First-principles data

- In3Al8Sb13 in P1, NSP calculation: HSEsol calculated band gap 0.38 eV
- Al2SnTe in I-42d: r2SCAN+rVV10 calculated band gap 1.33 eV
- Ag2MoO4 in P-1: HSE06 calculated band gap 2.68 eV; vs observed: Ag2MoO4 (Fd-3m): optical gap 3.38 eV (the highest of five samples, the lowest being 3.30 eV, at an unstated temperature, by diffuse reflectance, on a powder)
- CuGePSe in R3m: HSE06 calculated band gap 0.00 eV
- HfTi4N4 in I4/m: HSE06 calculated band gap 0.00 eV
- RhCu47Sn16 in Cm: r2SCAN calculated band gap 0.00 eV
- Cs2WO4 in C2/m: HSE06 calculated band gap 6.48 eV
- B1 ZnO: HSE06 calculated band gap 2.74 eV; vs observed: ZnO (phase not stated): band gap 3.4 eV (Zn-excess phosphor)
- CaSn2F6 in P-1: HSE06 calculated band gap 4.30 eV
- ordered CdSe0.2S0.8 in I-4m2: HSE06 calculated band gap 1.93 eV
- cristobalite-like GeSe2 in I-42d: DD-r2SCANH with spin-orbit coupling calculated band gap 2.55 eV; vs observed: GeSe2 (amorphous): optical gap 2.2 eV (optical absorption)
- olivine-type LiMgAsO4: HSE06 calculated band gap 5.81 eV
- BaZnGeS4 in I222: DD-r2SCANH with spin-orbit coupling calculated band gap 4.12 eV
- Li24Nb7AsO32 in R3m: HSE06 calculated band gap 5.53 eV
- TlSc24In7S48 in R3: r2SCANh calculated band gap 1.95 eV
- CuIn3Se5 in P1: r2SCAN calculated band gap 0.55 eV; vs observed: CuIn3Se5 (phase not stated): band gap 1.23 eV